Calculated properties

With DFT-PBE, we obtain for a two-dimensional (2D) nanosheet of VReSe$_2$S$_2$ (remark: doubtful) an ionization potential of 5.34 eV.
With DFT (r2SCAN), we obtain for a two-dimensional (2D) nanosheet of ordered SnS$_{0.5}$Se$_{1.5}$ in No. 7 (1-layer-thick film) (remark: doubtful) an ionization potential of 6.40 eV.
Calculations on the (0001) surface plane of hexagonal Na$_3$Sb in No. 194 (thickness t = 9.5 Å) with SCAN yield an ionization potential of 2.92 eV. Experimentally, Na3Sb (P63/mmc) has an ionisation energy of 3.1 eV (film, photoelectric threshold energy, photoemission threshold).
With DFT (LDA), we obtain for the (100) surface plane of GeSc$_2$S$_4$ in No. 119 (thickness t = 5.2 Å) an ionization potential of 5.12 eV.
With DFT-PBEsol, we obtain for the (11$\bar{2}$0) surface plane of Na$_2$TaNbO$_6$ in No. 148 (thickness t = 11.0 Å) an ionization potential of 6.53 eV.
With DFT-PBEsol, we obtain for the (111) surface of antifluorite Mg2Sn in Fm-3m (7.8 Å film) an ionization potential of 3.55 eV.
Calculations on the (10$\bar{1}$0) surface plane of B4 ZnO (thickness t = 5.6 Å) with HSE06@PBE yield an ionization potential of 7.31 eV. As measured, the (10-10) surface of ZnO (P63mc) has an ionisation energy of 7.82 eV ((10-10) face).
Calculations on a sheet of Cr2O5 in Pmmn (2 layers) with rev-vdW-DF2 (remark: doubtful) yield an ionization potential of 6.63 eV.
With PBE+D3, we obtain for a two-dimensional (2D) nanosheet of ZnI$_2$O$_6$ in No. 143 (1-layer-thick film) (remark: doubtful) an ionization potential of 5.21 eV.
Calculations on the (11$\bar{2}$0) surface plane of CdZnNF in No. 156 (thickness t = 8.5 Å) with DFT-PBE yield an ionization potential of 4.62 eV.
With r²SCAN+D3(BJ)-ATM, we obtain for the (10$\bar{1}$0) surface plane of NaBaP in No. 189 (thickness t = 20.4 Å) an ionization potential of 2.34 eV.
Calculations on a (11$\bar{2}$0) surface slab of GaP (roughly 8 angstroms thick) with PBE+D3 yield an ionization potential of 5.51 eV.
With DFT-PBEsol, we obtain for a (100) surface slab of ordered Hf$_{0.5}$Ti$_{0.5}$O$_2$ (ca. 12 Å thick, in the ordered crystal's own setting, outermost O sites occupied by Se) an ionization potential of 6.03 eV.
Calculations on a two-dimensional (2D) nanosheet of Sb$_2$Se$_2$Te in No. 160 (3 monolayers) with PBE0@PBE (remark: doubtful) yield an ionization potential of 5.65 eV.
With rev-vdW-DF2, we obtain for a sheet of In4TeSeS2 in Pm (1 layer) (remark: doubtful) an ionization potential of 5.76 eV.
Calculations on a two-dimensional (2D) nanosheet of AgCrP$_2$Se$_6$ in No. 5 (2 monolayers) with DFT (r2SCAN) yield an ionization potential of 5.51 eV.
With PW91, we obtain for the (001) surface of FeAsS in P21/c (5.3 Å film) (remark: doubtful) an ionization potential of 4.84 eV.
With hybrid DFT (HSE06), we obtain for the (11-20) surface of Ca4Sb2Se in P-6m2 (5.0 Å film) an ionization potential of 3.37 eV.
Calculations on the (11$\bar{2}$0) surface plane of NaSnN in No. 186 (thickness t = 10.0 Å) with DFT-PBEsol yield an ionization potential of 3.49 eV.
With HSE06@PBE, we obtain for the (100) surface plane of beta-Ga$_2$O$_3$ in No. 12 (thickness t = 17.9 Å) an ionization potential of 8.39 eV.
With hybrid DFT (HSE06), we obtain for the (110) surface plane of chalcopyrite CuInTe$_2$ (thickness t = 8.7 Å) an ionization potential of 5.13 eV.
Calculations on the (110) surface of 3C-SiC in F-43m (12.3 Å film, hydrogen-capped) with DFT-PBEsol yield an ionization potential of 5.06 eV.
Calculations on a two-dimensional (2D) nanosheet of BiSb$_3$Se$_2$Te$_4$ with DFT-PBE yield an ionization potential of 5.02 eV.
Calculations on the (010) surface plane of Ga$_3$AlN$_3$P in No. 8 (thickness t = 5.0 Å) with rev-vdW-DF2 yield an ionization potential of 5.55 eV.